* tetragonal CsMn4AsS3 in P42/m: HSE06 largest atomic moment 4.33 μB, magnetisation 0.00 T, lead of parallel spins over the best other order -120 meV per magnetic atom
* SnP2S7 in C2/c: r2SCAN+rVV10 net moment 0.00 μB/atom
* monoclinic Cs23Ti12O35 in Cm: r2SCAN+U shear modulus 13 GPa, Young's modulus 33 GPa
* tetragonal Ba3Bi4 in I4/mmm, nonmagnetic calculation: r2SCAN calculated band gap 0.00 eV
* orthorhombic Mg6Co5Zn in Imma, double counting: fixed, bands: pbesol, kelvin: 600: PBEsol+DMFT at 600 K with a fixed double counting magnetic ions' share of the states at the poorer edge of the gap by DMFT, taken as 0 if there is no gap or a wide band sets it 0.00 %
* rhombohedral TlMg2OsO6 in R3: HSE06 largest atomic moment 1.37 μB, magnetisation 0.00 T, lead of parallel spins over the best other order -42 meV per magnetic atom
* FeB-type TiSi: PBEsol volume 14.5 Å³/atom
* orthorhombic WCo4Pd5 in Cmmm: r2SCAN energy of formation 0.06 eV/atom
* rhombohedral Cs2Cu3TiF12 in R-3m: r2SCAN+U net moment 0.00 μB/atom
* TaMoC in P4/nmm: r2SCAN calculated band gap 0.00 eV
* monoclinic V2MoO8 in P21/m: r2SCAN+rVV10 calculated band gap 1.87 eV
* orthorhombic Ru2SO6 in P212121: r2SCAN+rVV10 largest atomic moment 0.54 μB, magnetisation 0.00 T, size of the spin polarisation at Fermi level 0.00 %
* CoSi2Bi in P21/c: r2SCAN+rVV10 net moment 0.00 μB/atom
* monoclinic BiMnF6 in P21/m: r2SCAN+U+rVV10 energy of formation -2.68 eV/atom
* tetragonal Cu3VO4(112) surface in I-42m: r2SCAN surface energy 0.43 J/m2
* tetragonal Li5AlSe4 in P-42m: HSE06 calculated least direct gap 3.30 eV, calculated band gap with spin-orbit coupling 3.15 eV; vs observed: Li5AlSe4 (monoclinic Li5GaS4-type, P21/m): band gap = 3.65 eV (powder, diffuse reflectance spectroscopy)